Within DFT (PBEsol), ordered ZnSe0.5S0.5 (P3m1, no. 156) is found to have a unit-cell parameter a of 3.879 angstrom, a lattice parameter c of 12.75 angstrom, a ρ of 4.835 g/cm^3, an average distance from each atom to its closest neighbor of 2.359 angstrom, a shortest Zn–X distance (X in the first shell) of 2.319 angstrom and a distance from zinc to the furthest atom in its first coordination sphere of 2.445 angstrom.
Ti3Mn (Pm-3m, no. 221) was studied in DFT (r2SCAN) (remark: doubtful), where its atomic volume equals 17.0 Å^3/atom.
Within PBE0@PBE, a freestanding sheet of PbZnTe2 (+0.5% in-plane biaxial strain) is found to have a calculated E_gap of 2.25 eV.
Nb3AlC2 (P63/mmc) was studied in DFT (PBE), where its formation energy equals -0.63 eV per atom.
ZrNbC2 (R-3m, no. 166) was studied in DFT (PBE), where its atomic volume equals 12.0 Å^3/atom.
Measurements on Fe (Im-3m) find a longitudinal speed of sound of 5900 m/s (typical value) and a transverse speed of sound of 3.23 km/s (293 K, isotropic solid). Measurements on Fe (bcc, Im-3m) find a Poisson's ratio of 0.288 (polycrystal). Measurements on Fe (phase not stated) find a Debye temperature of 453 K (32 to 95 K, calorimetric, fit over the temperature range). Within DFT (LDA), Fe (Fm-3m, no. 225) (remark: doubtful) is found to have a single-crystal elastic constant C44 of 279.4 GPa, a ν (Hill average) of 0.257, an isotropic aggregate V_P of 7.957 km s⁻¹, a transverse elastic wave velocity in the polycrystal of 4.551 km s⁻¹ and a Debye temperature Θ_D from the average sound velocity of 707.8 K.
NaSr2SiI (P4mm, no. 99) (+2% [001] uniaxial strain, lateral dimensions fixed) was studied in DFT (PBEsol), where its energy relative to the unstrained structure equals 1.072 meV per atom and its uniaxial stress (tension positive) equals 0.464 GPa.
wurtzite ZnO (P63mc) (+1.2% uniaxial strain along [0001]) was studied in Tersoff (force field), where its lowest zone-centre optic mode frequency (negative when imaginary) equals 75.66 cm⁻¹.
Within MACE-MPA-0 (machine-learned potential), Li2MnCoAs2 (P-4m2, no. 115) (biaxial ε_∥ = -1.2%, (001) plane) is found to have an energy relative to the unstrained structure of 1.903 meV per atom and a mean biaxial stress (tension positive) of -1.750 GPa.
As measured, unstrained TiO2 (P42/mnm) has a volume of 10.41 Å³/atom (diffraction). rutile TiO2 (biaxial ε_∥ = +0.5%, (001) plane) was studied in DFT (PBEsol), where its atomic volume equals 10.4 Å^3/atom.
Within DFT (PBE), α-MoSi2 (I4/mmm, no. 139) (+2% (110) biaxial strain, out-of-plane dimension fixed) is found to have a calculated E_gap of 0.00 eV.
Within SevenNet-l3i5+D3(BJ) (machine-learned potential), ScLuO3 (P3m1, no. 156) is found to have a formation energy of -3.62 eV per atom.